Within DFT-PBEsol, half-Heusler LiZnAs [No. 216] is found to have a lattice parameter a of 5.882 Å, a density of 4.805 g/cm³, a mean nearest-neighbour (NN) spacing of 2.547 Å, a shortest As–neighbor distance in the first coordination shell of 2.547 Å and a first-shell As bond distance (max.) of 2.547 Å. Experimentally, it has a = 5.94 Å (powder) and a density of 4.58 g/cm³ (zincblende). Within DFT-PBEsol, ScAsO4 [No. 141] (with the lattice vectors of YAsO4) is found to have a mean nearest-neighbour (NN) spacing of 1.830 Å and a Sc-site bond length averaged over the 8 nearest neighbours of 2.317 Å. Within DFT (LDA), AlB2-type NbB2 [No. 191] is found to have a mean density of states in a window of roughly ±0.2 eV centred on EF of 0.335 states/eV per atom and an avg. Fermi velocity vF of 8.282 10⁵ m/s. Within PET-OMAD-S (machine-learned potential), cuprite-type Ag2O is found to have a V/N of 17.4 A^3/atom. Measurements on it find a volume of 17.98 Å³/atom (diffraction). ScGaN2 [R-3m] (+1% biaxial strain in the (0001) plane) was studied in PET-MAD-S 1.6 (machine-learned potential), where its V/N equals 10.5 A^3/atom. Within SCAN, InP (uniaxial [111] strain of -1%) is found to have a V/N of 25.3 A^3/atom. Measurements on unstrained InP (F-43m) find a volume of 25.27 Å³/atom (diffraction). VTa2C3 [No. 164] was studied in PET-OMat-S (machine-learned potential), where its V/N equals 10.5 A^3/atom. TiP [No. 194] was studied in DFT-PBEsol, where its electron-phonon resistivity at 300 K equals 29.3 μΩ-cm.